Formula & Space group & Case & Theory & Remark & Result & measured \\
\hline
Fe$_3$Ni$_7$ & C2/m, No. 12 & - & r2SCAN+rVV10 & - & net magnetic moment 1.41 μB/atom & Fe0.3Ni0.7 (alloy, Fm-3m): saturation moment per atom 1.26 μB (magnetisation) \\
CaLaNi$_4$As$_4$ & P4/mmm, No. 123 & - & HSE12 & - & bulk modulus 113 GPa & - \\
Y3FeGa5 & P-62m & - & HSE06 & - & calculated band gap 0.00 eV & - \\
Pd$_5$Si & C2/m, No. 12 & - & SevenNet-l3i5 (machine-learned potential) & - & shear modulus (Hill average) 44.21 GPa; Young's modulus (Hill average) 121.4 GPa; Poisson's ratio (Hill average) 0.373; longitudinal speed of sound in a polycrystal 4.596 km/s; transverse speed of sound in a polycrystal 2.071 km/s; elastic Debye temperature 281.7 K & - \\
AuPd4 & R-3m & - & EAM (force field) & - & shear modulus (Hill average) 42.45 GPa; Young's modulus (Hill average) 118.3 GPa; energy relative to the I4/mmm structure 6.63 meV/atom; Poisson's ratio (Hill average) 0.393; longitudinal speed of sound in a polycrystal 4.211 km/s; transverse speed of sound in a polycrystal 1.765 km/s & - \\
ZrCuAl & Imma, No. 74 & under uniaxial strain of -3% in the [010] direction & PET-OMAD-S (machine-learned potential) & - & energy relative to the unstrained cell 8.303 meV/atom; uniaxial stress, positive in tension -5.605 GPa & - \\
MgAgAlSe$_3$ & Cc, No. 9 & - & SevenNet-l3i5+D3(BJ) (machine-learned potential) & - & bulk modulus 53 GPa & - \\
ScPtCuIn & F$\bar{4}$3m, No. 216 & - & PET-OMat-S (machine-learned potential) & without LO-TO splitting & highest zone-center phonon frequency 212 cm-1 & - \\
Mg$_4$CdHgCu$_2$Se$_8$ & Pm, No. 6 & - & PBEsol & - & density of states within about 0.4 eV of the Fermi level 0.442 states/eV per atom & - \\
Fe2Co2Al3Si & P4/mmm & +2% uniaxial strain along [001], other dimensions held & PBEsol & - & density of states within about 0.2 eV of the Fermi level 0.828 states/eV per atom; spin polarisation near the Fermi level -32.07 %; largest spin moment on one atom 0.453 μB; energy relative to the unstrained cell 4.401 meV/atom; uniaxial stress, positive in tension 6.137 GPa & - \\
C$_8$H$_{12}$S$_4$ & P$\bar{1}$, No. 2 & - & HSE06+D3 & - & lattice constant a 6.636 Å; lattice constant b 6.786 Å; lattice constant c 6.956 Å; density 1.429 g/cm³; mean distance to the nearest neighbour 1.248 Å; shortest distance from C to its first shell of neighbours 1.089 Å & - \\
NbPt$_3$S$_8$ & P$\bar{3}$m1, No. 164 & biaxial ε$_∥$ = +2.4%, (0001) plane & r2SCAN+D3(BJ) & - & lattice constant a 3.591 Å; lattice constant c 20.66 Å; density 6.727 g/cm³; mean distance to the nearest neighbour 2.426 Å; shortest distance from Pt to its first shell of neighbours 2.393 Å; longest distance from Pt to its first shell of neighbours 2.398 Å & - \\
Ba2SrIrSe6 & Fm-3m & - & GAM & - & volume 31.7 Å³/atom & - \\
BiSc$_3$O$_6$ & R$\bar{3}$, No. 148 & - & PBEsol & - & median energy of the optical transitions 6.537 eV & - \\
Cu5Ag5Sn2 & Pmmm & - & SevenNet-0 (machine-learned potential) & - & volume 16.4 Å³/atom & - \\
Pb$_3$Hg$_2$ZnTe$_6$ & Cm, No. 8 & - & r²SCAN & - & hole mass (harmonic mean over directions) 0.689 m_e & - \\